DFT results

NbNi4Al3 in R-3m
functional: r2SCAN meta-GGA
mean Bader basin volume (Nb): 13.2 Å³
mean Bader basin volume (Ni): 16.9 Å³
mean Bader basin volume (Al): 6.5 Å³

C₆H₁₄Cl₂FeNO₅ in P-1
functional: r2SCAN+rVV10
volume: 10 Å³/atom
observed: volume 10.78 Å³/atom (100 K, diffraction)

Mn₃Ni₁₂Sb in P4/mmm
functional: r2SCAN meta-GGA
plasma frequency: 4.30 eV
rms Fermi velocity: 4.00 ×10⁵ m/s
resistivity times mean free path: 13.1 ×10⁻¹⁶ Ω m²
lowest plasma frequency: 3.95 eV
highest plasma frequency: 4.47 eV
resistivity times mean free path along best axis: 11.5 ×10⁻¹⁶ Ω m²

RhPd₃ in I4/mmm
functional: r2SCAN+SOC
magnetic anisotropy constant: 1.33 MJ/m³
magnetic anisotropy energy: 0.49 meV per magnetic atom
magnetic anisotropy field: 6.5 T
magnetic hardness parameter: 2.50
bound on the energy product: 53 kJ/m³
spin magnetisation: 0.52 T

NiIrTeO6 in P-31c
functional: r2SCAN+U
field gradient Vzz (O): -12.6 ×10²¹ V/m²
field gradient's asymmetry (O): 0.44
quadrupole coupling size (O): 7.81 MHz
highest NQR line (O): 2.26 MHz

Hf₂Ni₃PdAl₂ in P-4m2
functional: r2SCAN meta-GGA
resistivity times mean free path along worst axis: 10.7 ×10⁻¹⁶ Ω m²

Ti₃RhGa₂ in P4/mmm
functional: r2SCAN meta-GGA
calculated band gap: 0.0 eV

Mg₂HfIn₄ in Cmmm
functional: r2SCAN meta-GGA
states at the Fermi level: 0.36 per eV per atom

Pt₃Bi₂Sb₂ in P2₁/c
functional: HSE06 hybrid DFT
calculated band gap: 0.0 eV

SrF₃ in Cmcm
functional: r2SCAN shifted to the HSE06 gap
onset of direct absorption at 1 per μm: 3.34 eV
calculated onset above band gap: 0.00 eV
onset of direct absorption at 10 per μm: 3.34 eV
direct absorption at 589 nm: 0.00 per μm
efficiency of an ideal solar cell 0.5 μm thick by direct absorption: 2.1 %

Cu6TiNbSe8 in P-42m
functional: r2SCAN meta-GGA
remark: metallic, and in good metals electrons carry most of the heat
bulk over shear modulus: 1.78
longitudinal sound speed: 3.38 km/s
transverse sound speed: 1.91 km/s
mean sound speed: 2.13 km/s
Debye temperature: 224 K
minimum lattice thermal conductivity: 0.50 W/(m K)

BaMgAu₂Sn in I-4m2
functional: r2SCAN meta-GGA
electrons per atom (filled shells, Sn 5p): 3.6
band centre from the Fermi level (filled shells, Sn 5p): -2.69 eV